Calculated properties

Task: estimate the TPSS result for rhombohedral BaTiO<sub>3</sub> (No. 160) (under biaxial strain of +1.6% in the (11-20) plane, other dimensions fixed).
Answer: theoretical band gap 2.12 eV
In the lab, unstrained BaTiO3 (perovskite, P4mm) shows a band gap of 3.3 eV (approximate).

Q: What does r2SCAN+rVV10 give for low-pressure Mg<sub>3</sub>BN<sub>3</sub>?
A: The volume is 12.3 Å³ per atom.
As measured, it has a volume of 12.46 Å³/atom (diffraction).